First-principles data

Measurements on BiIS (Pnma) find a volume of 29.62 Å³/atom (diffraction). According to PET-MAD-S 1.6 (machine-learned potential), demicheleite-(I) (BiIS) (space group Pnma) has an average volume per atom of 33 Å^3/atom.